Relaxed structures from a DFT study of Re on Si's site in ZrSiO4 (I41/amd)

They can include metastable forms and reference structures, such as a clean host or a free molecule. Learned potentials proposed many of the starting structures, and made any amorphous part.

A periodic cell (O64ReSi15Zr16, charge -2, atomic moments summing to 2.7 μB), relaxed in r2SCAN with forces of up to 0.16 eV/Å left:
96
Lattice="6.6226 -6.6226 5.988 6.6226 6.6226 5.988 -6.6226 -6.6226 5.988" pbc="T T T"
O 1.235 -1.703 2.683
O -1.225 -1.597 2.725
Si 0.027 -1.649 3.758
Zr 3.287 1.701 3.787
O 3.271 -2.793 4.106
O 3.308 -0.384 4.195
O -0.015 -2.885 4.816
O 0.151 -0.482 4.88
Zr -0.006 -4.966 5.24
Si 3.331 -1.628 5.23
O 4.414 -4.599 5.539
O -4.493 -5.032 5.603
O -2.083 -4.966 5.682
O 2.06 -4.951 5.69
O 4.545 1.685 5.685
O 2.11 1.684 5.765
O 2.137 -1.696 6.326
O 4.558 -1.642 6.289
O 5.704 -6.199 6.669
Si -3.33 -4.95 6.733
Si 3.334 -4.926 6.718
Zr 0.038 -1.659 6.739
Zr 6.666 -1.677 6.682
Si 3.35 1.67 6.78
Zr 6.611 5.187 6.77
O 6.938 -3.718 6.878
O -0.005 -6.171 7.154
O -0.003 -3.739 7.163
O 6.633 0.456 7.168
O 6.61 2.921 7.165
O 3.278 -6.183 7.758
O -3.321 -6.146 7.833
O -3.315 -3.706 7.775
O 3.36 0.427 7.82
O 3.382 -3.76 7.856
O 3.336 2.876 7.862
Re 6.626 -5.219 8.1
Zr 3.315 -8.265 8.224
Zr -3.325 -8.229 8.229
Si 0.004 -4.957 8.24
Zr 3.354 -1.667 8.229
Si 6.616 1.695 8.219
O -1.229 -8.187 8.626
O 1.22 -8.234 8.617
O 1.264 -1.706 8.621
O 5.446 -1.719 8.616
O -1.179 -1.621 8.655
O 7.88 -1.649 8.674
O 1.231 -4.957 9.297
O -1.217 -4.938 9.303
O 5.405 1.664 9.311
O 7.827 1.681 9.313
O 7.903 -4.756 9.531
O 5.349 -5.38 9.569
Si -0.002 -8.195 9.685
Si 0.061 -1.658 9.714
Si 6.64 -1.675 9.715
Zr 3.314 1.653 9.746
Zr 9.907 1.723 9.737
Zr 3.339 -4.983 9.764
O 3.247 -7.067 10.145
O 9.973 -2.823 10.129
O 3.353 -0.451 10.13
O 3.323 -9.496 10.179
O 3.329 -2.876 10.177
O 9.999 -0.382 10.213
O -0.032 -9.434 10.697
O 0.183 -0.413 10.718
O 0.024 -7.004 10.784
O 0.021 -2.863 10.781
O 6.559 -2.859 10.819
O 6.616 -0.434 10.772
Zr -0.052 -11.545 11.165
Si 3.329 -8.264 11.228
Zr 6.64 -4.973 11.247
Zr 0.002 -4.904 11.243
Si 3.312 -1.644 11.23
Si 9.955 -1.642 11.238
O 2.09 -4.953 11.666
O 4.527 -4.927 11.739
O 2.131 -8.223 12.31
O 4.562 -8.23 12.285
O 11.129 -1.793 12.331
O 8.7 -1.658 12.267
O 2.103 -1.604 12.308
O 4.527 -1.627 12.302
Zr 6.617 -1.638 12.704
Si 3.289 -4.942 12.758
O 6.652 -6.183 13.159
O 6.606 -3.716 13.159
O 3.281 -6.165 13.824
O 3.278 -3.714 13.812
Zr 3.341 -8.252 14.232
Si 6.626 -4.948 14.209
O 5.384 -4.97 15.248
O 7.856 -4.927 15.256

A periodic cell (O64ReSi15Zr16, charge -2, atomic moments summing to 2.7 μB), relaxed in r2SCAN with forces of up to 0.20 eV/Å left:
96
Lattice="6.6226 -6.6226 5.988 6.6226 6.6226 5.988 -6.6226 -6.6226 5.988" pbc="T T T"
O -1.22 -1.595 2.664
O 1.223 -1.642 2.699
Si -0.009 -1.617 3.748
Zr 3.181 1.641 3.778
O 3.321 -2.875 4.18
O 3.32 -0.446 4.183
O -0.021 -2.852 4.811
O -0.062 -0.421 4.842
Zr 0.02 -4.942 5.264
Si 3.306 -1.659 5.253
O -4.503 -4.967 5.631
O 4.509 -5.021 5.621
O -2.085 -4.956 5.707
O 2.11 -4.937 5.674
O 4.548 1.645 5.696
O 2.117 1.672 5.782
O 4.513 -1.662 6.336
O 2.073 -1.635 6.302
Zr 6.617 -1.676 6.707
Zr -0.016 -1.645 6.733
Zr 6.63 4.992 6.702
Si -3.334 -4.976 6.754
Si 3.359 -4.994 6.781
Si 3.362 1.652 6.791
O 6.621 -3.709 6.926
O 6.723 -6.258 6.962
O -0.001 -6.163 7.163
O -0.009 -3.735 7.167
O 6.596 0.426 7.2
O 6.612 2.878 7.184
O -3.346 -6.207 7.807
O 3.068 -6.245 7.779
O -3.384 -3.754 7.818
O 3.219 -3.722 7.799
O 3.351 0.428 7.855
O 3.365 2.875 7.855
Zr -3.324 -8.289 8.243
Zr 3.301 -8.273 8.241
Si 6.611 1.66 8.249
Si -0.03 -4.951 8.254
Re 6.045 -4.967 8.282
Zr 3.294 -1.668 8.26
O -1.237 -8.226 8.638
O 1.199 -1.682 8.627
O 7.826 -1.671 8.648
O 1.209 -8.255 8.656
O -1.245 -1.689 8.65
O 5.394 -1.722 8.708
O -1.264 -4.966 9.298
O 1.175 -4.94 9.337
O 5.402 1.672 9.335
O 7.822 1.681 9.334
O 7.819 -5.025 9.518
Si -0.02 -8.25 9.708
Zr 3.33 -4.98 9.719
Si -0.012 -1.691 9.701
Si 6.64 -1.652 9.755
Zr 9.913 1.643 9.766
Zr 3.327 1.658 9.764
O 5.269 -4.354 9.873
O 3.318 -9.492 10.173
O 3.328 -7.066 10.151
O 3.169 -2.858 10.16
O 9.929 -2.886 10.173
O 9.899 -0.459 10.182
O 3.314 -0.433 10.182
O -0.023 -9.492 10.716
O 0.011 -0.453 10.716
O -0.017 -7.053 10.804
O -0.016 -2.886 10.797
O 6.613 -0.39 10.787
O 6.802 -2.773 10.914
Zr 0.021 -11.606 11.203
Si 3.311 -8.27 11.236
Zr -0.013 -4.965 11.231
Si 3.294 -1.668 11.236
Si 9.926 -1.676 11.248
Zr 6.651 -4.92 11.317
O 2.058 -4.993 11.699
O 4.537 -5.168 11.859
O 2.081 -8.257 12.287
O 4.511 -8.284 12.325
O 2.099 -1.669 12.328
O 4.536 -1.696 12.279
O 8.729 -1.686 12.336
O 11.152 -1.651 12.304
Zr 6.637 -1.623 12.732
Si 3.261 -5.021 12.787
O 6.673 -6.203 13.203
O 6.613 -3.726 13.205
O 3.276 -3.765 13.828
O 3.186 -6.217 13.887
Zr 3.284 -8.299 14.244
Si 6.622 -4.968 14.246
O 5.386 -4.994 15.285
O 7.859 -4.951 15.293

A periodic cell (O168ReSi41Zr42, charge -5), relaxed in r2SCAN:
252
Lattice="-13.2452 0 5.988 -6.6226 -13.2452 0 3.3113 3.3113 14.9701" pbc="T T T"
O -4.514 -8.249 0.272
Si -3.296 -4.949 0.742
O -6.491 -12.901 0.916
O -6.561 -10.358 0.976
O -9.917 -12.805 1.822
O -3.283 -6.163 1.814
O -3.282 -3.725 1.805
Si -6.607 -5.008 2.232
Zr -3.206 -1.627 2.258
Re -6.155 -11.801 2.502
O -5.374 -8.148 2.607
O -1.163 -1.439 2.589
O -7.769 -8.458 2.679
O -5.374 -1.672 2.669
O -12.016 -11.609 3.336
O -7.824 -5.03 3.315
O -5.381 -4.982 3.295
O -7.914 -11.395 3.435
Zr -9.916 -4.987 3.738
Zr -3.284 -4.96 3.741
Si -6.594 -1.702 3.741
Zr -9.843 -11.571 3.792
O -5.63 -10.244 3.798
Si -6.511 -8.63 3.782
O -9.887 -2.898 4.142
O -9.97 -9.475 4.223
O -9.907 -7.058 4.173
O -3.308 -7.016 4.2
O -3.277 -2.875 4.162
O -3.297 -0.442 4.183
O -13.249 -9.517 4.818
O -6.473 -7.189 4.772
O -13.224 -7.071 4.81
O -6.62 -2.932 4.799
O -6.619 -0.475 4.809
O -0.173 -0.494 4.963
O -7.228 -9.388 5.111
Zr -13.24 -11.618 5.241
Zr -6.697 -11.525 5.219
Zr -6.599 -5.098 5.202
Si -9.913 -1.675 5.213
Si -3.307 -1.663 5.245
Si -9.949 -8.251 5.28
Zr -13.236 -4.995 5.25
O -15.324 -11.616 5.648
O -17.728 -11.541 5.563
O -11.214 -11.584 5.723
O -11.135 -4.967 5.659
O -8.702 -5.002 5.666
O -4.539 -4.956 5.666
O -2.104 -4.968 5.682
O -8.786 -11.632 5.757
O -4.538 -8.351 6.3
O -11.201 -8.273 6.318
O -15.316 -8.242 6.282
O -11.143 -1.727 6.251
O -4.554 -1.672 6.294
O -8.706 -1.643 6.291
O -8.827 -8.095 6.444
O -2.151 -1.692 6.376
Si -16.566 -11.553 6.696
Zr -6.691 -8.297 6.748
Si -9.922 -4.962 6.744
Si -3.322 -4.978 6.739
Zr -13.233 -1.684 6.659
Zr -6.63 -1.682 6.729
Si -10.001 -11.592 6.791
Zr -13.261 -8.298 6.757
O -6.631 -6.193 7.145
O -13.259 -3.78 7.133
O -13.3 -10.385 7.175
O -13.23 -6.193 7.169
O -6.633 -3.76 7.158
O -6.653 0.418 7.163
O -0.024 0.401 7.218
O -6.584 -10.337 7.287
O -16.531 -10.301 7.717
O -10.061 0.447 7.724
O -9.974 -10.358 7.849
O -9.981 -6.152 7.848
O -3.331 -6.205 7.802
O -3.329 -3.773 7.829
O -9.901 -3.732 7.798
O -3.386 0.434 7.863
Zr -16.577 -8.255 8.228
Zr -3.333 -8.31 8.224
Si -13.24 -4.961 8.243
Si -6.636 -4.976 8.222
Zr -3.309 -1.663 8.239
Zr -9.975 -1.632 8.225
Si -0.016 1.621 8.25
Si -13.328 -11.611 8.255
Zr -9.963 -8.253 8.268
O -14.458 -8.238 8.644
O -12.003 -1.719 8.621
O -7.848 -1.663 8.65
O -12.035 -8.29 8.678
O -7.861 -8.26 8.704
O -5.392 -8.251 8.695
O -5.407 -1.679 8.657
O -1.247 -1.686 8.688
O -14.533 -11.629 9.324
O -12.067 -11.593 9.296
O -14.469 -4.969 9.296
O -12.013 -4.959 9.3
O -7.849 -4.99 9.303
O -5.415 -4.991 9.294
O -1.244 1.64 9.336
O 1.197 1.61 9.345
Si -13.092 -0.672 9.364
Zr -17.024 -11.512 9.623
Si -13.265 -8.267 9.743
Si -6.621 -8.282 9.744
Zr -3.312 -4.983 9.719
Zr -9.955 -4.941 9.741
Si -6.633 -1.667 9.72
Si 0 -1.679 9.709
Zr -3.359 1.652 9.754
O -16.442 -9.439 10.118
O -9.97 -0.43 10.118
O -9.941 -9.499 10.186
O -9.937 -7.053 10.179
O -3.312 -7.07 10.151
O -9.902 -2.878 10.165
O -3.32 -2.887 10.158
O -3.323 -0.445 10.174
O -13.261 -9.501 10.802
O -6.625 -9.508 10.808
O -13.249 -7.07 10.822
O -6.628 -7.066 10.824
O -6.631 -2.892 10.791
O -6.611 -0.461 10.805
O -0.006 -0.468 10.803
O -13.232 -2.954 10.963
Zr -13.339 -11.595 11.193
Si -16.551 -8.273 11.222
Si -9.931 -8.275 11.246
Si -3.314 -8.295 11.22
Zr -6.622 -4.975 11.222
Si -3.314 -1.67 11.232
Si -9.938 -1.627 11.205
Zr -0.019 1.636 11.213
Zr -13.242 -4.839 11.262
O -4.529 -4.94 11.612
O -2.083 -4.943 11.628
O -17.791 -11.642 11.682
O -11.129 -4.982 11.667
O -8.695 -4.976 11.668
O -4.556 1.644 11.65
O -2.113 1.641 11.666
O -15.265 -11.6 11.806
O -15.35 -8.27 12.324
O -11.143 -8.28 12.321
O -8.707 -8.281 12.313
O -4.545 -8.29 12.272
O -4.533 -1.673 12.301
O -2.088 -1.671 12.295
O -11.124 -1.649 12.313
O -8.707 -1.637 12.283
Zr -13.261 -1.72 12.625
Zr -13.251 -8.274 12.707
Zr -6.608 -8.287 12.739
Si -9.918 -4.981 12.735
Si -3.311 -4.945 12.691
Zr -6.628 -1.653 12.716
Zr 0.004 -1.666 12.705
Si -9.944 1.63 12.725
Si -3.342 1.639 12.727
O -6.63 -10.386 13.134
O -6.61 -3.752 13.146
O -0.02 0.422 13.132
O -13.204 -10.361 13.163
O -13.228 -6.232 13.194
O -6.606 -6.186 13.155
O -6.584 0.413 13.163
O -13.238 -3.777 13.264
O -3.327 -6.19 13.689
O -16.601 -10.397 13.819
O -9.945 -10.384 13.799
O -9.914 -6.202 13.809
O -9.919 -3.766 13.808
O -3.314 -3.733 13.759
O -9.955 0.421 13.827
O -3.322 0.42 13.802
Zr -9.931 -8.294 14.234
Zr -3.297 -8.27 14.232
Si -6.606 -4.966 14.229
Zr -9.956 -1.666 14.208
Zr -3.313 -1.688 14.234
Si -0.011 1.641 14.206
Si -6.606 1.65 14.207
Si -13.229 -5.025 14.261
O -5.421 -8.289 14.629
O -7.845 -1.685 14.646
O -5.407 -1.67 14.64
O -1.209 -1.646 14.643
O -14.475 -8.302 14.654
O -12.016 -8.289 14.66
O -7.843 -8.291 14.658
O -12.003 -1.684 14.668
O 1.222 1.616 15.246
O -14.458 -5.031 15.321
O -12.006 -5.025 15.333
O -7.829 -4.969 15.292
O -5.392 -4.956 15.299
O -7.831 1.641 15.275
O -5.393 1.641 15.299
O -1.218 1.659 15.283
Si -13.248 -8.298 15.711
Si -6.612 -8.275 15.731
Zr -3.28 -5.075 15.721
Zr -9.898 -4.986 15.736
Si -6.622 -1.686 15.712
Zr -9.948 1.627 15.7
Zr -3.285 1.636 15.733
O -16.564 -9.522 16.143
O -9.92 -9.513 16.146
O -9.917 -2.905 16.15
O -3.33 -2.873 16.103
O -9.916 -0.467 16.144
O -9.916 -7.079 16.154
O -3.31 -0.445 16.159
O -13.238 -9.524 16.775
O -13.24 -7.083 16.789
O -6.65 -7.043 16.781
O -13.236 -2.898 16.78
O -6.604 -2.899 16.792
O -6.612 -0.464 16.781
Si -9.907 -8.3 17.23
Zr -13.228 -4.983 17.216
Zr -6.53 -5.003 17.247
Si -9.92 -1.683 17.214
Zr -6.608 1.635 17.191
O -11.123 -4.978 17.647
O -8.681 -4.984 17.647
O -11.159 1.591 17.607
O -8.703 1.593 17.598
O -4.509 1.633 17.635
O -15.32 -8.294 18.244
O -11.15 -8.303 18.274
O -11.144 -1.685 18.278
O -8.697 -1.686 18.283
Zr -13.24 -8.291 18.694
Si -9.901 -4.988 18.718
Si -9.93 1.606 18.663
O -13.204 -6.179 19.113
O -13.227 -3.746 19.111
O -6.617 2.85 19.104
O -9.927 0.383 19.731
O -9.938 2.843 19.673
Si -13.224 -4.96 20.19
O -12.022 -1.66 20.614

A periodic cell (O168ReSi41Zr42, charge -5), relaxed in r2SCAN with forces of up to 0.14 eV/Å left:
252
Lattice="-13.2452 0 5.988 -6.6226 -13.2452 0 3.3113 3.3113 14.9701" pbc="T T T"
O -4.51 -8.244 0.277
Si -3.311 -4.977 0.76
O -6.435 -10.305 1.073
O -3.312 -6.207 1.822
O -3.307 -3.763 1.836
O -10.012 -12.834 1.86
Re -6.851 -12.065 1.997
Si -6.623 -4.98 2.239
Zr -3.302 -1.618 2.253
O -7.833 -8.295 2.676
O -5.386 -8.247 2.689
O -5.41 -1.67 2.673
O -1.214 -1.519 2.756
O -7.838 -4.973 3.321
O -5.406 -4.974 3.319
O -12.078 -11.57 3.359
O -7.957 -11.724 3.582
Si -6.617 -8.286 3.74
Zr -9.94 -4.986 3.732
Zr -3.306 -4.984 3.725
Si -6.623 -1.654 3.748
Zr -10.004 -11.604 3.832
O -9.917 -2.885 4.146
O -9.977 -9.5 4.216
O -9.917 -7.06 4.179
O -3.313 -7.058 4.179
O -3.291 -2.896 4.187
O -3.392 -0.457 4.224
O -13.29 -9.486 4.822
O -6.636 -9.476 4.843
O -6.63 -7.056 4.813
O -13.239 -7.046 4.829
O -6.612 -2.881 4.811
O -6.619 -0.441 4.83
O 0.053 -0.484 4.917
Zr -6.64 -11.599 5.229
Zr -6.625 -4.969 5.231
Si -9.933 -1.678 5.243
Zr -13.397 -11.593 5.27
Si -9.95 -8.267 5.253
Zr -13.246 -4.885 5.273
Si -3.326 -1.685 5.263
O -15.479 -11.739 5.708
O -11.256 -11.59 5.725
O -11.14 -4.965 5.66
O -8.706 -4.966 5.663
O -4.537 -4.967 5.665
O -2.092 -4.973 5.668
O -8.781 -11.587 5.777
O -15.341 -8.292 6.314
O -11.171 -8.265 6.325
O -8.735 -8.278 6.331
O -4.537 -8.286 6.314
O -11.098 -1.78 6.349
O -8.677 -1.677 6.28
O -4.539 -1.703 6.343
O -2.105 -1.659 6.337
O -18.536 -12.587 6.692
Si -16.919 -11.699 6.701
Zr -13.267 -8.252 6.739
Zr -6.638 -8.29 6.74
Si -9.928 -4.959 6.734
Si -3.315 -4.969 6.73
Zr -6.633 -1.653 6.744
Si -10.025 -11.592 6.78
Zr -13.174 -1.195 6.84
O -13.268 -3.704 7.148
O -13.322 -10.368 7.165
O -6.656 -10.352 7.192
O -13.249 -6.173 7.188
O -6.633 -6.19 7.156
O -6.625 -3.752 7.154
O -6.659 0.426 7.194
O -0.029 0.425 7.206
O -16.744 -10.443 7.806
O -10.012 -10.367 7.845
O -9.942 -6.19 7.794
O -3.319 -6.189 7.797
O -9.892 -3.767 7.83
O -3.307 -3.753 7.808
O -9.812 0.405 7.872
O -3.388 0.429 7.851
Si -13.304 -11.582 8.249
Si -6.654 -11.582 8.245
Zr -16.59 -8.361 8.209
Zr -9.962 -8.276 8.234
Zr -3.33 -8.287 8.236
Si -6.629 -4.97 8.226
Si -13.251 -4.907 8.215
Zr -3.318 -1.655 8.248
Zr -9.922 -1.635 8.239
O -14.497 -8.29 8.66
O -12.06 -8.284 8.657
O -7.874 -8.271 8.668
O -5.434 -8.272 8.652
O -11.962 -1.689 8.747
O -7.829 -1.691 8.663
O -5.398 -1.665 8.68
O -1.226 -1.645 8.672
O -12.058 -11.582 9.303
O -14.463 -4.956 9.31
O -7.846 -4.971 9.298
O -5.401 -4.958 9.282
O -12.031 -4.938 9.305
O -1.257 1.661 9.312
O 1.2 1.66 9.304
O -14.48 -11.556 9.351
O -18.65 -11.648 9.511
Zr -16.677 -11.617 9.735
Zr -9.971 -11.585 9.743
Si -13.279 -8.278 9.731
Si -6.648 -8.274 9.743
Zr -9.943 -4.953 9.717
Zr -3.311 -4.973 9.719
Si -6.623 -1.664 9.743
Si -0.004 -1.632 9.739
Si -13.211 -1.643 9.77
O -9.992 -9.493 10.136
O -3.334 -7.053 10.13
O -10.002 -7.047 10.117
O -16.556 -9.503 10.158
O -9.904 -2.895 10.188
O -3.299 -2.865 10.152
O -9.909 -0.455 10.205
O -3.318 -0.434 10.167
O -13.263 -9.49 10.811
O -6.66 -9.511 10.781
O -13.272 -7.05 10.79
O -6.645 -7.029 10.77
O -13.269 -2.892 10.811
O -6.629 -2.878 10.816
O -6.631 -0.44 10.807
O -0.005 -0.413 10.806
Zr -13.29 -11.583 11.219
Si -16.559 -8.285 11.225
Si -9.995 -8.264 11.195
Si -3.354 -8.283 11.215
Zr -13.252 -4.966 11.215
Zr -6.63 -4.98 11.225
Si -3.307 -1.652 11.236
Zr -0.007 1.691 11.245
Si -9.922 -1.674 11.254
O -8.732 -4.965 11.638
O -4.53 -4.902 11.603
O -2.082 -4.939 11.619
O -4.553 1.647 11.649
O 2.08 1.673 11.623
O -15.331 -11.602 11.695
O -11.166 -4.959 11.655
O -2.116 1.653 11.657
O -17.793 -11.585 11.764
O -8.747 -8.255 12.191
O -4.575 -8.264 12.247
O -15.345 -8.284 12.306
O -11.204 -8.268 12.261
O -11.139 -1.692 12.332
O -8.705 -1.663 12.331
O -4.536 -1.651 12.293
O -2.084 -1.634 12.297
Zr -13.238 -8.283 12.746
Si -9.94 -4.961 12.721
Si -3.314 -4.908 12.682
Zr -6.616 -1.658 12.739
Zr -13.243 -1.647 12.741
Zr 0.009 -1.633 12.734
Si -3.335 1.645 12.729
Zr -6.692 -8.262 12.831
Si -9.923 1.646 12.76
O -6.621 -10.394 13.144
O -13.255 -6.181 13.141
O -6.659 -6.125 13.089
O -13.246 -3.742 13.149
O -13.258 -10.379 13.158
O -6.628 -3.725 13.178
O -6.626 0.426 13.159
O 0.022 0.44 13.17
O -3.357 -6.121 13.717
O -3.303 -3.687 13.742
O -16.531 -10.375 13.825
O -9.966 -10.389 13.796
O -9.953 -6.169 13.793
O -9.918 -3.741 13.794
O -9.916 0.425 13.835
O -3.33 0.422 13.793
Zr -9.814 -8.28 14.201
Zr -3.254 -8.212 14.248
Si -13.242 -4.965 14.212
Si -6.624 -4.974 14.224
Zr -9.924 -1.66 14.245
Zr -3.305 -1.662 14.241
Si -6.623 1.646 14.23
Si 0.02 1.665 14.252
O -7.927 -8.291 14.5
O -5.47 -8.104 14.506
O -12.056 -8.277 14.621
O -5.403 -1.649 14.649
O -14.494 -8.277 14.653
O -7.837 -1.661 14.664
O -12.025 -1.646 14.662
O -1.22 -1.637 14.657
O -14.467 -4.961 15.273
O -7.838 -4.998 15.305
O -5.405 -4.985 15.286
O -12.021 -4.948 15.28
O -7.845 1.644 15.299
O -5.407 1.637 15.301
O -1.235 1.622 15.287
O 1.216 1.687 15.339
Si -13.25 -8.282 15.706
Zr -3.29 -5.065 15.685
Zr -9.915 -4.985 15.719
Si -6.613 -1.676 15.733
Zr -9.948 1.663 15.734
Zr -3.307 1.672 15.723
O -16.614 -9.49 16.102
Si -5.653 -8.432 16.094
O -9.919 -2.876 16.132
O -3.31 -2.874 16.134
O -9.959 -9.509 16.169
O -9.964 -7.047 16.164
O -9.938 -0.444 16.166
O -3.321 -0.429 16.157
O -13.229 -9.514 16.759
O -13.239 -7.04 16.753
O -13.254 -2.856 16.785
O -6.6 -2.901 16.792
O -6.625 -0.448 16.795
O -6.417 -7.115 16.877
Si -9.941 -8.277 17.223
Zr -6.592 -5.072 17.215
Zr -13.215 -4.942 17.195
Si -9.932 -1.672 17.229
Zr -6.639 1.67 17.227
O -11.113 -4.898 17.608
O -8.736 1.689 17.617
O -8.693 -4.987 17.658
O -4.54 1.667 17.659
O -15.314 -8.332 18.165
O -11.175 -8.278 18.296
O -11.168 -1.696 18.273
O -8.699 -1.702 18.276
Zr -13.272 -8.219 18.701
Si -9.924 -4.949 18.72
Si -9.955 1.656 18.712
O -13.063 -6.075 19.016
O -13.249 -3.698 19.137
O -6.695 2.867 19.151
O -9.938 0.353 19.631
O -9.988 2.881 19.755
Si -13.22 -4.949 20.176
O -14.366 -7.68 20.34
O -12.035 -1.668 20.636

A periodic cell (O64ReSi15Zr16, charge -5), relaxed in r2SCAN with forces of up to 0.16 eV/Å left:
96
Lattice="6.6226 -6.6226 5.988 6.6226 6.6226 5.988 -6.6226 -6.6226 5.988" pbc="T T T"
O -1.194 -1.673 2.685
O 1.264 -1.706 2.692
Si 0.033 -1.653 3.737
Zr 3.282 1.665 3.788
O 3.341 -0.424 4.134
O 3.369 -2.847 4.168
O 0.043 -2.866 4.812
O 0.03 -0.465 4.834
Zr -0.081 -4.959 5.211
Si 3.344 -1.62 5.223
O -1.975 -5.086 5.484
O -4.446 -4.963 5.505
O 4.494 -4.978 5.628
O 2.099 -4.974 5.653
O 4.567 1.64 5.688
O 2.125 1.678 5.734
O 2.127 -1.651 6.272
O 4.561 -1.484 6.257
Si 3.298 -4.986 6.734
Zr 6.67 -1.79 6.723
Zr 0.071 -1.663 6.731
Zr 6.661 5.004 6.702
Si 3.358 1.643 6.779
O 6.724 -6.345 7.099
Si -4.358 -4.731 7.11
O 6.755 0.441 7.093
O 6.706 2.874 7.107
O 0.026 -6.221 7.217
O -0.013 -3.759 7.164
O 3.324 -6.228 7.786
O -3.595 -6.094 7.821
O 3.154 -3.787 7.811
O -3.3 -3.684 7.846
O 3.346 0.418 7.822
O 3.393 2.891 7.807
Re 6.678 -4.447 7.883
O 5.513 -2.975 7.864
Zr -3.314 -8.161 8.202
Si -0.013 -4.976 8.239
Zr 3.543 -1.703 8.239
Si 6.713 1.652 8.167
Zr 3.354 -8.305 8.253
O -1.175 -1.677 8.636
O 1.291 -1.735 8.603
O -1.21 -8.278 8.65
O 1.243 -8.342 8.662
O 7.87 -1.574 8.69
O 5.36 -0.985 8.973
O 5.478 1.742 9.188
O -1.237 -4.997 9.297
O 1.211 -4.982 9.307
O 7.905 1.657 9.266
O 5.343 -5.057 9.444
O 7.881 -5.083 9.472
Si 0.012 -8.314 9.725
Zr 3.394 -4.98 9.745
Si 0.077 -1.726 9.671
Zr 9.955 1.688 9.746
Si 6.649 -1.521 9.759
Zr 3.426 1.607 9.808
O 3.145 -0.468 10.14
O 3.378 -9.49 10.154
O 3.318 -7.074 10.167
O 3.457 -2.874 10.168
O 9.963 -2.855 10.182
O 9.977 -0.43 10.168
O 0.056 -7.066 10.739
O 0.031 -2.942 10.733
O 0.052 -0.516 10.724
O -0.021 -9.522 10.807
O 6.579 -2.811 10.766
O 6.886 -0.412 10.921
Zr 6.625 -4.973 11.149
Si 3.375 -8.292 11.238
Zr 0.037 -5.007 11.208
Si 3.342 -1.636 11.216
Si 9.964 -1.642 11.243
Zr 0.028 -11.693 11.276
O 2.136 -4.937 11.641
O 4.56 -4.97 11.734
O 2.175 -8.297 12.313
O 4.596 -8.246 12.296
O 2.141 -1.728 12.292
O 8.76 -1.695 12.327
O 11.182 -1.654 12.298
O 4.563 -1.543 12.286
Zr 6.661 -1.649 12.72
Si 3.322 -4.931 12.752
O 6.658 -6.198 13.144
O 6.625 -3.732 13.126
O 3.305 -6.163 13.806
O 3.321 -3.695 13.799
Zr 3.34 -8.27 14.233
Si 6.662 -4.96 14.204
O 5.402 -4.969 15.235
O 7.901 -4.928 15.221

A periodic cell (O64ReSi15Zr16, charge -4, atomic moments summing to 0.9 μB), relaxed in r2SCAN with forces of up to 0.47 eV/Å left:
96
Lattice="6.6226 -6.6226 5.988 6.6226 6.6226 5.988 -6.6226 -6.6226 5.988" pbc="T T T"
O -1.275 -1.765 2.612
O 1.129 -1.458 2.674
Zr 3.173 1.653 3.738
Si -0.127 -1.294 3.777
O 3.294 -2.865 4.156
O 3.278 -0.446 4.208
O -0.157 -2.728 4.762
O 0.608 -0.521 5.091
Zr -0.016 -4.852 5.222
Si 3.309 -1.677 5.261
O 4.488 -5.04 5.574
O -4.526 -4.99 5.661
O -2.098 -4.986 5.665
O 2.09 -4.87 5.714
O 4.573 1.639 5.686
O 2.134 1.714 5.695
O 4.56 -1.596 6.282
O 2.202 -1.923 6.43
Si -3.32 -4.973 6.737
Si 3.359 -5.032 6.731
Zr 0.063 -1.643 6.73
Zr 6.636 -1.624 6.688
Si 3.351 1.628 6.738
Zr 6.579 5.084 6.738
O 6.514 -6.177 7.006
O 6.546 -3.598 7.017
O 0.002 -6.157 7.146
O -0.032 -3.741 7.132
O 6.625 0.466 7.187
O 6.634 2.915 7.151
O 3.201 -6.293 7.718
O -3.311 -6.193 7.8
O 3.732 -3.845 7.803
O -3.32 -3.732 7.771
O 3.296 0.392 7.801
O 3.319 2.831 7.828
Zr 3.298 -8.325 8.21
Si 0.016 -4.95 8.244
Si 6.611 1.713 8.219
Zr -3.399 -8.252 8.253
Zr 3.358 -1.711 8.26
Re 5.926 -4.71 8.526
O 1.176 -8.28 8.606
O -1.277 -8.217 8.655
O -1.244 -1.686 8.66
O 1.236 -1.709 8.656
O 5.406 -1.557 8.674
O 7.856 -1.618 8.659
O 7.831 -5.018 9.325
O -1.232 -4.95 9.284
O 1.259 -4.894 9.273
O 5.386 1.676 9.292
O 7.82 1.733 9.321
Si -0.028 -8.241 9.69
Zr 3.661 -5.099 9.688
Si -0.004 -1.66 9.704
Si 6.638 -1.612 9.733
Zr 3.29 1.624 9.727
Zr 9.928 1.667 9.723
O 5.576 -6.31 9.803
O 3.153 -7.162 10.108
O 3.31 -2.891 10.134
O 9.91 -2.863 10.115
O 3.296 -9.568 10.189
O 3.285 -0.455 10.167
O 9.88 -0.428 10.156
O 0.002 -9.468 10.726
O 0.008 -0.404 10.701
O 0.023 -7.027 10.768
O -0.013 -2.852 10.793
O 6.632 -0.356 10.78
O 6.67 -2.774 10.861
Zr 6.651 -5.001 11.128
Si 3.302 -8.315 11.215
Zr 0.037 -4.922 11.197
Si 3.289 -1.695 11.222
Si 9.898 -1.668 11.205
Zr -0.013 -11.574 11.293
O 2.035 -4.982 11.733
O 4.527 -4.931 11.72
O 11.124 -1.685 12.249
O 2.112 -8.293 12.311
O 4.537 -8.203 12.265
O 2.075 -1.67 12.299
O 4.501 -1.657 12.297
O 8.695 -1.699 12.281
Si 3.28 -4.944 12.732
Zr 6.601 -1.635 12.709
O 6.611 -3.72 13.173
O 6.573 -6.227 13.268
O 3.3 -6.164 13.821
O 3.269 -3.722 13.812
Zr 3.309 -8.273 14.207
Si 6.604 -4.941 14.23
O 5.372 -4.902 15.289
O 7.843 -4.944 15.291
